Computed values

Ba4CuO5 (P21/m) by r2SCAN meta-GGA → calculated least direct gap 1.03 eV
SrCuSeF (P4/nmm) by HSEsol → calculated least direct gap 2.49 eV, density 5.86 g/cm³, energy above competing phases -35 meV/atom; vs experimental value: SrCuSeF (P4/nmm): band gap 2.8 eV (film, UV-vis-NIR optical transmission)
LuAcO3 (I4/mcm) by HSE06 hybrid DFT → calculated least direct gap 4.55 eV, density 9.83 g/cm³, energy above competing phases 72 meV/atom
matlockite-type PbBrF by PBE0 → calculated least direct gap 4.25 eV, density 7.39 g/cm³, energy above competing phases -20 meV/atom
Cs2Sn2Te3 (I213) by HSE06 hybrid DFT → calculated least direct gap 1.26 eV
KCuS (Pnma) by HSE06 hybrid DFT → calculated least direct gap 2.79 eV
Na3CrS4 (I-43m) by HSE06 hybrid DFT → calculated least direct gap 0.44 eV
MgP4 (P21/c) by r²SCANh → calculated least direct gap 1.38 eV, density 2.51 g/cm³, energy above competing phases -113 meV/atom; vs experimental value: density 2.56 g/cm³ (CdP4 type, powder, directly measured density)
tetragonal Cu2S by r²SCANh → calculated least direct gap 1.73 eV, density 6.00 g/cm³, energy above competing phases 9 meV/atom; vs experimental value: density 5.93 g/cm³ (tetragonal, quenched high-pressure form, specific gravity); Cu2S (monoclinic low chalcocite, P21/c): smallest direct gap 1.47 eV (nanostructure, film, UV-visible reflectance)
Cs3TeI (R3c) by HSE06 hybrid DFT → calculated least direct gap 2.16 eV
Na3Mn2SbO6 (C2/m) by HSE06 hybrid DFT → calculated least direct gap 2.69 eV
RbNaHfO3 (Cmcm) by r²SCANh → calculated least direct gap 3.48 eV, density 5.31 g/cm³